Computed values

Within r²SCAN+D3(BJ), the neutral V_Al defect in a sheet of copper aluminum telluride (36-atom cell, chemical potentials of the pure elements) (remark: doubtful) is found to have a defect formation energy of 2.00 eV.
Within DFT-PBEsol, KLi2SbSe4 (I-42m) is found to have an elastic modulus C13 of 15.94 GPa, an elastic modulus C33 of 23.98 GPa, an elastic modulus C44 of 12.13 GPa, a Poisson's ratio (Hill) of 0.287, a polycrystalline P-wave velocity of 3.183 km/s and an aggregate shear-wave velocity VS of 1.740 km/s.
Within DFT-PBEsol, the Pt_Ru defect in RuCo2Al3 (P4/mmm) (substituted fraction x = 1/4) is found to have an electronic DOS in a window of about ±0.4 eV centered on the Fermi energy of 0.448 states/eV per atom.
The (001) face of LuSn2 (Cmcm) (4.3-Å-thick slab) was studied in hybrid DFT (HSE06) (remark: doubtful: it includes the strain energy of another functional's geometry), where its surface energy γ equals 0.80 J/m2.
Within PET-MAD-S 1.6 (machine-learned potential), Ag3Sn (I4/mmm) is found to have an average volume per atom of 19.0 Å³/atom. When Ag3Sn (Pmmn) is measured, the volume is 18.49 Å³/atom (diffraction).
The neutral S_i defect in Pb6SSe4Te (P1) (cell size N_atoms = 36) was studied in DFT-PBEsol, where its calculated largest spacing between adjacent energy levels near the Fermi level equals 0.235 eV and its calculated energy gap between occupied and unoccupied states equals 0.235 eV.
Within r²SCAN+rVV10, LaPd5Ge2 (C2/m) is found to have an electronic DOS in a window of about ±0.4 eV centered on the Fermi energy of 0.465 states/eV per atom.
Within HSE12s, the neutral V_Sr defect in Sr3PtGa3Ge2 (P31m) (cell size N_atoms = 27) is found to have an electronic DOS in a window of about ±0.4 eV centered on the Fermi energy of 0.308 states/eV per atom.
The Mg_Li defect in Li2CaZrAs4 (P4mm) (25% Mg substitution) was studied in DFT (r2SCAN), where its lattice parameter a equals 3.862 Å, its c equals 10.44 Å, its average distance from the dopant site to its 8 nearest neighbors equals 2.669 Å and its atomic volume change ΔΩ/Ω0 equals 2.016 %.
RbKMgSnTe4 (I222) was studied in DFT (r2SCAN), where its average volume per atom equals 36.1 Å³/atom.
Within DFT (LDA), the Ge_In defect (next to 3 As, 2 In and 1 Sb) in In3AsSb2 (P1) (substituted fraction x = 1/18) is found to have an electronic DOS in a window of about ±0.4 eV centered on the Fermi energy of 0.367 states/eV per atom.
Within hybrid DFT (HSE06), the (100) face of Zn2In3 (P4/mbm) (14.4-Å-thick slab) (remark: doubtful: it includes the strain energy of another functional's geometry) is found to have a surface energy γ of 0.50 J/m2.
Within r²SCAN+rVV10, C substituting for N (site 3 of 4) in Hf6ZrN7 (C2/m) (1 in 21) is found to have an electronic DOS in a window of about ±0.4 eV centered on the Fermi energy of 0.289 states/eV per atom.
The S_Ge defect (5-fold site) in high-temperature Ru2Ge3 (substituted fraction x = 1/24) was studied in DFT (r2SCAN), where its lattice parameter a equals 5.742 Å, its c equals 9.257 Å, its average distance from the dopant site to its 2 nearest neighbors equals 2.361 Å and its atomic volume change ΔΩ/Ω0 equals 0.003 %.
Within mBEEF, Sc2NiPtCu2Sn2 (P-4m2) is found to have an average volume per atom of 16.1 Å³/atom.
Within DFT-PBEsol, MgNi2O4 (C2/m) is found to have a spin polarisation in the vicinity of the Fermi level of 78.55 % and a max. atomic spin moment ms of 0.841 μ_B.